Computed values

| formula | symmetry | case | theory | result | expt. |
|---|---|---|---|---|---|
| KSr3F6 | R-3m | - | rev-vdW-DF2 | atomic volume 20.2 Å3/atom | - |
| LiZn2BS4 | Pmn21 | - | G0W0 with spin-orbit coupling | theoretical energy gap 4.74 eV | - |
| Ti3ZnB4 | Pmmm | - | DFT (r2SCAN) | formation energy per atom -0.89 eV/atom | - |
| Li2Pt2CuZn | P-6m2 | - | DFT-PBEsol | net magnetization 0.00 Bohr magnetons per atom | - |
| Ti2NbZnC | P4/mmm | - | DFT-PBE | formation energy per atom -0.39 eV/atom | - |
| AuCl | I41/amd | - | DFT (r2SCAN) | electron effective mass for density of states calculations 0.24 m₀; electron effective mass in the lightest direction 0.23 m₀; heaviest principal electron mass 0.27 m₀; vertical energy gap from the conduction band edge to the next band up 0.13 eV; DOS effective mass m_d* for holes 0.91 m₀; minimum eigenvalue of the hole effective-mass tensor 0.25 m₀ | - |
| SrCu2Si2 | I4/mmm | compare: mixture | RPBE | V_0 (RPBE) 18.09 Å3/atom; RPBE enthalpy of formation ΔH_f at 0 K -0.329 eV/atom | volume 17.64 Å³/atom (diffraction) |
| NaBe2(BO3)F2 | P21 | - | DFT (r2SCAN) | static dielectric constant 6.7 | - |
| CsGeAs3O6 | R3m | - | DFT (r2SCAN) | net magnetization 0.00 Bohr magnetons per atom | - |
| LiRaCl3 | P4/mbm | - | DFT (r2SCAN) | formation energy per atom -2.55 eV/atom | - |
| CsBrF2 | P4/mmm | - | DFT (r2SCAN) | net magnetization 0.00 Bohr magnetons per atom | - |
| YAgSe2 | P-3m1 | - | r²SCAN+rVV10 | net magnetization 0.00 Bohr magnetons per atom | - |
| CaTa2H6 | I4/mmm | - | DFT (r2SCAN) | highest Γ-point phonon frequency without LO–TO splitting 1454 cm⁻¹; frequency of the lowest-lying optical mode 99 cm⁻¹; frequency ω for in-phase motion of hydrogen and its periodic copies 1190 cm⁻¹ | - |
| Li2FeGaTe4 | P-4m2 | - | r²SCAN+rVV10, averaged at 300 K | average hole effective mass 1.87 m₀ | - |
| K2ZnO2 | Ibam | - | hybrid DFT (HSE06) | theoretical minimum direct band gap 3.62 eV; mass per unit volume 3.44 g/cm^3 | density 3.36 g/cm³ (orthorhombic) |
| CoNiSb2 | P-3m1 | - | DFT (r2SCAN) | atomic volume 16.8 Å3/atom | - |